## TiAuAl (F-43m)
MACE-MPA-0 (machine-learned potential) results
bulk elastic modulus: 108 GPa

## ilmenite-type LiNbO$_3$, +1% (11$\bar{2}$0) biaxial strain
M06-SX results
computed lowest direct bandgap: 6.216 eV
measured: unstrained LiNbO3 (R3c): smallest direct gap 4.12 eV (optical absorption)

## Ta2NbCN2 (Pm)
PET-OMat-S (machine-learned potential) results
bulk elastic modulus: 284 GPa

## orthorhombic Ti$_4$CuAg (Cmmm, orthorhombic)
GGA-PBEsol results
remark: without LO-TO splitting
top zone-centre optical mode: 301 cm-1

## orthorhombic YTeBr (Pmmn, orthorhombic)
SOGGA11 results
one-third of the trace of the high-frequency dielectric tensor: 5.359
long-wavelength index of refraction (isotropic average): 2.315

## Au (R-3m)
optPBE-vdW results
volume per atom: 18 Å³ per atom
measured: Au (Fm-3m): volume 16.88 Å³/atom (293 K, diffraction)

## monoclinic Mg$_2$Hg$_4$SeS$_5$ (Cm, monoclinic)
GGA-PBEsol results
remark: doubtful: it relaxed to a cell whose proportions differ from the given one's by over 8%
effective mass of electrons: 0.07 m₀

## trigonal BaScHg$_2$Al$_2$ (P$\bar{3}$m1, trigonal)
HSE results
computed bandgap: 0.0 eV

## ordered In0.25Ga0.25Al0.5N (C2/m), P = 8 GPa
GGA-PBEsol results
remark: without LO-TO splitting
top zone-centre optical mode: 709 cm-1

## monoclinic Tl$_2$SnZn$_2$Te$_4$ (C2/m, monoclinic)
r²SCAN results
ΔE$_f$: -0.4 eV atom⁻¹

## monoclinic SnBr$_2$ (C2/m, monoclinic), uniaxially strained by -0.75% along [100]
r2SCAN+rVV10 results
maximum first-shell Sn–neighbour separation r$_{max}$: 3.040 Å

## tetragonal TaRu$_3$Al$_2$ (P4/mmm, tetragonal)
PET-MAD-S 1.6 (machine-learned potential) results
volume per atom: 14 Å³ per atom

## rhombohedral AgAl$_4$ (R$\bar{3}$m, rhombohedral), using the CoAl$_4$ cell parameters
PET-OMat-S (machine-learned potential) results
lowest zone-center optical phonon frequency (negative if imaginary): 89.39 cm-1

## tetragonal CoCu$_2$SiSe$_4$ (I$\bar{4}$2m, tetragonal)
MACE-MPA-0 (machine-learned potential) results
remark: not the ground state
bulk elastic modulus: 64 GPa

## Y2ScInN4 (P4mm), -1% biaxial strain in the (001) plane
PET-MAD-S 1.6 (machine-learned potential) results
volume per atom: 13 Å³ per atom

## rhombohedral Ca$_4$Ga$_2$Al (R$\bar{3}$m, rhombohedral)
r²SCAN results
density of states N(E) averaged over approximately E$_F$ ± 0.2 eV: 0.458 states/eV per atom

## tetragonal LaAgTe$_2$ (P$\bar{4}$2$_1$m, tetragonal)
r2SCANh results
volume per atom: 34 Å³ per atom

## Ni2C (P-62m), on the lattice of Ni2B
HSE results
density of states N(E) averaged over approximately E$_F$ ± 0.2 eV: 0.232 states/eV per atom

## trigonal CdHgZn$_2$Se$_4$ (P3m1, trigonal), strained +6.75% in shear between [11$\bar{2}$0] and [1$\bar{1}$00]
GGA-PBEsol results
remark: without LO-TO splitting
top zone-centre optical mode: 224 cm-1

## Cu2ScAlCl8 (C2)
r²SCAN results
remark: doubtful
effective mass of electrons: 5.63 m₀

## Y5InN6 (P2/m), +1.6% biaxial strain in the (010) plane
PET-OMat-S (machine-learned potential) results
volume per atom: 15 Å³ per atom

## cubic GeO (P2$_1$3, cubic)
rMS-RPBEl results
volume per atom: 15 Å³ per atom

## monoclinic Ge$_2$Si$_3$ (Cm, monoclinic)
HSE12s results
volume per atom: 21 Å³ per atom

## orthorhombic FeGa$_2$ (Pmmm, orthorhombic)
HSE results
longitudinal acoustic velocity (polycrystalline average): 4.523 km/s
aggregate shear-wave velocity V$_S$: 2.631 km/s
elastic-constant Debye temperature T$_D$: 341.3 K